Formula  Space group  Case  Theory  Remark  Result  lab value
rock-salt TmAs  Fm-3m  -  PBE  4f levels left out  calculated band gap 0.00 eV  -
hematite (iron(III) oxide)  -  -  HSE06  -  spin moment of Fe 3.93 μB  ordered moment 5 μB (α, corundum, for Fe)
A15 V3Ga  Pm-3n  -  r2SCAN+D3  -  spin moment of V 1.10 μB  -
B2 RhGa  Pm-3m  -  r2SCAN+D3  -  formation energy -0.76 eV per atom  formation enthalpy -146.4 kJ/mol (powder, high-temperature direct synthesis calorimetry)
terbium iron garnet (Tb3Fe5O12)  -  -  r2SCAN+D3  4f moments left out  spin moment of Fe 3.83 μB  -
Heusler Co2TiGa  -  -  MACE-MPA-0 (a learned potential that was trained on PBE), at its own relaxed structure and not DFT's  -  volume 12.3 Å³ per atom  volume 12.50 Å³/atom (diffraction)
cesium silver bismuth chloride double perovskite  Fm-3m  -  optB88-vdW  -  bulk modulus 30 GPa  -
rock-salt YS  Fm-3m  -  revPBE  -  isotropic shear modulus 41.3 GPa; isotropic Young's modulus 107 GPa; isotropic Poisson's ratio 0.300; elastic constant C11 214 GPa; elastic constant C12 27.1 GPa; elastic constant C13 27.1 GPa  shear modulus 48.88 GPa (single crystal, isotropic average of ultrasonic single-crystal elastic constants), Young's modulus 125.5 GPa (single crystal, isotropic average of ultrasonic single-crystal elastic constants), Poisson's ratio 0.284 (single crystal, isotropic average of ultrasonic single-crystal elastic constants), C11 250 GPa, C12 20 GPa
barium pentatitanate  P21/c  -  r2SCANh  -  static dielectric constant 46.4  static permittivity 41 (ceramic, microwave frequency, hot pressed at 1050 C)
rhombohedral bismuth iodide  R-3  -  HSEsol  -  calculated least direct gap 3.13 eV  smallest direct gap 1.96 eV (single crystal, spectroscopic ellipsometry)
alpha-MoO3  Pnma  -  PET-MAD (a learned potential that was trained on r2SCAN), at its own relaxed structure and not DFT's  -  volume 12.8 Å³ per atom  volume 12.69 Å³/atom (diffraction)
Na2CdGe2S6  Cc  -  r2SCAN  -  lattice constant a 7.338 Å; lattice constant b 12.692 Å; lattice constant c 11.657 Å; cell angle β 98.74 degrees  -
hexagonal Sc3In  P63/mmc  -  r2SCAN+rVV10  -  spin moment of Sc 0.46 μB  ordered moment 0.045 μB (for Sc, zero-field magnetization extrapolated to T = 0)
C14 TiCr2  -  -  HSE06  -  spin moment of Ti 1.23 μB; spin moment of Cr 3.37 μB  -
ferberite (iron(II) tungstate)  P2/c  -  HSE06  -  volume 11.3 Å³ per atom  volume 11.31 Å³/atom (diffraction)
cubic silicon pyrophosphate  Pa-3  -  r2SCAN0  without LO-TO splitting  highest zone-center phonon frequency 1408 cm⁻¹  highest zone-centre phonon 1234 cm⁻¹ (cubic, polycrystal, Ag mode, Raman spectroscopy)
siderite (ferrous carbonate)  -  -  PBEsol  -  spin moment of Fe 3.32 μB  ordered moment 5 μB (calcite type, for Fe, neutron diffraction)
thorium sesquisulfide  Pnma  -  HSEsol  -  volume 22.6 Å³ per atom  volume 23.61 Å³/atom (diffraction)
alpha-magnesium bismuthide  -  -  revTPSS  -  formation energy -0.24 eV per atom  formation enthalpy -36.5 kcal/mol
orthorhombic silicon diselenide  -  -  AM05  it relaxed far from the starting structure  volume 111.7 Å³ per atom  volume 28.25 Å³/atom (diffraction)
CaSiN2  Pbca  -  PBE+D3  -  lattice constant a 5.097 Å; lattice constant b 10.150 Å; lattice constant c 14.815 Å  a = 5.123, b = 10.207, c = 14.823 Å (150 K, diffraction, on the paper's own axes)
uranium diarsenide  P4/nmm  -  SCAN  -  volume 20.6 Å³ per atom  volume 21.15 Å³/atom (diffraction)
Cs2Hg3I8  Cm  -  r2SCAN+rVV10  -  volume 44.6 Å³ per atom  volume 45.23 Å³/atom (294 K, diffraction)
TlSe-type thallium indium ditelluride  -  -  LDA  -  longitudinal speed of sound 2.63 km/s; transverse speed of sound 1.49 km/s; Debye temperature 158 K  Debye temperature 148 K (TlSe type)
Heusler Ni2TiIn  -  -  optB88-vdW  -  formation energy -0.35 eV per atom  formation enthalpy -114 kJ/mol (298 K, direct reaction calorimetry)
Tl2TeI6  P21/c  -  OFR2  -  formation energy -0.40 eV per atom  -
titanite-type CaSi2O5  C2/c  -  revPBE  -  elastic constant C33 325 GPa; elastic constant C44 36.7 GPa; elastic constant C66 86.7 GPa  -
triclinic ruthenium tetraphosphide  -  -  revPBE  -  formation energy -0.43 eV per atom  -
In4(P2S6)3  P21/c  -  vdW-DF3-opt2  -  formation energy -0.39 eV per atom  -
spinel iron chromium sulfide  -  -  r2SCANh  -  net magnetic moment 0.29 μB per atom  saturation moment per atom 0.214 μB (spinel)
monoclinic nickel diphosphide  C2/c  -  optB86b-vdW  -  lattice constant a 6.405 Å; lattice constant b 5.609 Å; lattice constant c 5.620 Å; cell angle β 119.58 degrees  a = 6.374, b = 5.616, c = 5.629 Å (single crystal, 100 K, single-crystal X-ray diffraction, on the paper's own axes)
Cu3PS4  Pmn21  on the r2SCAN structure  HSE06  -  calculated band gap 2.25 eV  -